Simulation summary

With r²SCAN+U, we obtain for Na2FeIrO6 (Cm, no. 8) a largest on-site spin moment (sphere-integrated) of 3.89 μ_B.
Calculations on LaTiTeO6 (P312, no. 149) with DFT-r2SCAN yield a largest on-site spin moment (sphere-integrated) of 0.20 μ_B.
In experiments on MnSn2 (tetragonal, I4/mcm), the ordered moment is 2.33 μB (for Mn, 4.2 K). With DFT-r2SCAN, we obtain for MnSn2 (I4/mcm, no. 140) a largest on-site spin moment (sphere-integrated) of 3.90 μ_B, an average spin splitting within 1 eV below the valence band maximum of 0.069 eV, an average spin splitting within 1 eV above the conduction band minimum of 0.062 eV, a maximum current spin polarization of 0.0 % and a total energy of the lowest non-AM ordering minus that of the lowest AM ordering of 19 meV per magnetic atom.
With DFT-r2SCAN, we obtain for La2CrAl3 (P6_3/mmc, no. 194) a largest on-site spin moment (sphere-integrated) of 3.64 μ_B, an average spin splitting within 1 eV below the valence band maximum of 0.066 eV, an average spin splitting within 1 eV above the conduction band minimum of 0.043 eV, a maximum current spin polarization of 0.0 % and a total energy of the lowest non-AM ordering minus that of the lowest AM ordering of 2.2 meV per magnetic atom.
With DFT-r2SCAN, we obtain for Ti3RuO8 (Immm, no. 71) a largest on-site spin moment (sphere-integrated) of 1.08 μ_B.
Calculations on Zr6FeRu5 (Immm, no. 71) with DFT-r2SCAN yield a largest on-site spin moment (sphere-integrated) of 1.51 μ_B.
With r²SCAN+U, we obtain for Ba2Sr2La2Cu6O13 (Fmm2, no. 42) a largest on-site spin moment (sphere-integrated) of 0.60 μ_B, an average spin splitting within 1 eV below the valence band maximum of 0.006 eV, an average spin splitting within 1 eV above the conduction band minimum of 0.001 eV and a total energy of the lowest non-AM ordering minus that of the lowest AM ordering of 0.4 meV per magnetic atom.
With DFT-r2SCAN, we obtain for Zr2TiNb (P4/mmm, no. 123) a largest on-site spin moment (sphere-integrated) of 1.41 μ_B.
Calculations on Y2ScVO6 (R3, no. 146) with r²SCAN+U yield a largest on-site spin moment (sphere-integrated) of 1.53 μ_B.
Calculations on NbV2Au2 (I4/mmm, no. 139) with DFT-r2SCAN yield a largest on-site spin moment (sphere-integrated) of 1.85 μ_B.
Measurements on CeIn3 (Pm-3m) find an ordered moment of 0.5 μB (cubic AuCu3 type, for Ce, neutron diffraction). Calculations on CeIn3 (Pm-3m, no. 221) with DFT-r2SCAN yield a largest on-site spin moment (sphere-integrated) of 0.96 μ_B.
With DFT-r2SCAN, we obtain for CrRhPt (C2/m, no. 12) a largest on-site spin moment (sphere-integrated) of 2.60 μ_B.
With DFT-r2SCAN, we obtain for Ti6Pd5Sb (Cmmm, no. 65) a largest on-site spin moment (sphere-integrated) of 0.72 μ_B.
Calculations on VRhPdCu (P4mm, no. 99) with DFT-r2SCAN yield a largest on-site spin moment (sphere-integrated) of 0.99 μ_B.
Calculations on NiPt9Zn2 (P4/mmm) with DFT-r2SCAN yield a largest on-site spin moment (sphere-integrated) of 0.99 μ_B.
With r²SCAN+U+rVV10, we obtain for Tl2InVCl6 (P-1, no. 2) a largest on-site spin moment (sphere-integrated) of 1.76 μ_B.
With DFT-r2SCAN, we obtain for V2Cr4Ga3N3 (C2/c, no. 15) a largest on-site spin moment (sphere-integrated) of 2.31 μ_B and a total energy of the lowest non-AM ordering minus that of the lowest AM ordering of -15 meV per magnetic atom.
Calculations on AgCrTiSe4 (Ima2, no. 46) with DFT-r2SCAN yield a largest on-site spin moment (sphere-integrated) of 2.94 μ_B and a total energy of the lowest non-AM ordering minus that of the lowest AM ordering of -40 meV per magnetic atom.
With DFT-r2SCAN, we obtain for Gd3ScO6 (Cmc2_1, no. 36) a largest on-site spin moment (sphere-integrated) of 6.86 μ_B, an average spin splitting within 1 eV below the valence band maximum of 0.018 eV, an average spin splitting within 1 eV above the conduction band minimum of 0.010 eV and a total energy of the lowest non-AM ordering minus that of the lowest AM ordering of -0.1 meV per magnetic atom.
Calculations on Ti3RuPd2 (P4/mmm, no. 123) with DFT-r2SCAN yield a largest on-site spin moment (sphere-integrated) of 0.75 μ_B.
Calculations on Li3U2ZrS6 (C2/m, no. 12) with DFT-r2SCAN yield a largest on-site spin moment (sphere-integrated) of 2.33 μ_B.
Experiment gives KAg2FeV2O8 (P-3) an ordered moment of 3 μB (for Fe, 1.5 K, neutron powder diffraction). Calculations on KAg2FeV2O8 (P-3, no. 147) with r²SCAN+U yield a largest on-site spin moment (sphere-integrated) of 4.03 μ_B.
Calculations on LiNi(SO4)F (P-1, no. 2) with r²SCAN+U yield a largest on-site spin moment (sphere-integrated) of 1.73 μ_B.
Calculations on Cs2ZnMnF6 (Fm-3m, no. 225) with r²SCAN+U yield a largest on-site spin moment (sphere-integrated) of 4.33 μ_B.